MnAl2O4 spinel (Fd-3m) by DFT (PBEsol) → mean atomic volume 9.8 Å3/atom
EuLu₂ZnO₅ (I4/mcm, #140) by PBE+U → ΔHf -3.27 eV per atom
Sn₃SiO₈ (Cmmm, #65), external pressure of 10 GPa by AM05 → electron band mass 0.23 m0
CoFe₃ (P4/mmm, #123), -1.5% equibiaxial strain in (001) by DFT (PBEsol) → mean atomic volume 10.9 Å3/atom
Sb (Pm3̄m, #221) by PET-OMat-S (machine-learned potential) → mean atomic volume 29.7 Å3/atom [expt.: volume 31.55 Å³/atom (diffraction)]
Na2Li2OSe (R3m) by DFT (PBEsol) → ΔHf -1.16 eV per atom
SnSiC₂ (P4̄m2, #115), +1.6% equibiaxial strain in (001) by PBE0 → calculated minimum direct energy gap 3.472 eV
Mn₃InO₆ (R3, #146) by DFT (PBEsol) (remark: not the ground state) → calculated E_gap 0.00 eV
4H-ZnS by DFT (PBEsol) → calculated E_gap 2.12 eV [expt.: band gap 3.85 eV (4H)]
Sr₃CaSe₄ (Cmmm, #65), -1.6% equibiaxial strain in (001) by DFT (PBE) → mean atomic volume 29.4 Å3/atom
TiTaCo₆ (P4/mmm, #123) by SevenNet-l3i5 (machine-learned potential) → frequency of the lowest Γ-point optical mode (negative values denote imaginary frequencies) 98.73 1/cm
AuAg₃ (Cmmm, #65), +3% strain applied along the [001] axis by DFT-LDA (remark: doubtful) → average electron speed at the Fermi level 11.24 10⁵ m/s
Ga₃AlO₆ (R3, #146), -0.75% strain applied along the [0001] axis by DFT (PBEsol) → static εr 13.7
Sn₂BiNbO₆, atomically thin sheet, biaxially strained in plane by +3.2% by r2SCAN meta-GGA → average nearest-neighbor distance 2.089 angstrom, thickness between the outermost atoms 4.189 angstrom, shortest Sn–neighbor distance in the first coordination shell 2.189 angstrom, maximum distance from Sn to its first-shell neighbors 2.189 angstrom
InGaSeTe (Fmmm, #69), +2.4% strain applied along the [100] axis by SevenNet-0 (machine-learned potential) → energy difference ΔE with respect to the unstrained lattice 2.476 meV atom⁻¹, tension-positive uniaxial stress 1.130 GPa
AgTe (P6₃mc, #186) by DFT-LDA → N(E) within ~0.2 eV of EF 0.757 states/eV per atom, average electron speed at the Fermi level 4.909 10⁵ m/s
Hg₂SeS (P4̄m2, #115), -1.2% equibiaxial strain in (100) by Stillinger-Weber (force field) → energy difference ΔE with respect to the unstrained lattice 2.253 meV atom⁻¹, mean biaxial stress (tension positive) -1.123 GPa
Rb₅NaSe₃ (P6̄2m, #189) by revPBE+D3(BJ) → electron band mass 0.29 m0
GeO₂ (I4₁/amd, #141) by DFT (PBEsol) → calculated E_gap 2.36 eV [expt.: GeO2 (rutile, P42/mnm): band gap 4.68 eV]
Ga₃NAs₂ (P3m1, #156) by DFT (PBE) → mean atomic volume 19.6 Å3/atom
MnRhSb₆ (C2/m, #12) by r2SCAN meta-GGA → N(E) within ~0.4 eV of EF 0.342 states/eV per atom, spin polarization near the Fermi level -73.03 %, highest spin magnetic moment among all atomic sites 2.545 μB
rock-salt AgCl, +4.5% shear, axes [001] and [110] by PBE+D3 → energy difference ΔE with respect to the unstrained lattice 0.922 meV atom⁻¹, shear stress 0.307 GPa
Ge₅SiN₈ (F4̄3m, #216), +1.5% strain applied along the [111] axis by PET-OMat-S (machine-learned potential) → energy difference ΔE with respect to the unstrained lattice 3.438 meV atom⁻¹, tension-positive uniaxial stress 7.378 GPa
Hf₂CoNi₃Si₄ (C222, #21) by LAK → N(E) within ~0.2 eV of EF 0.393 states/eV per atom, spin polarization near the Fermi level -2.36 %, highest spin magnetic moment among all atomic sites 1.166 μB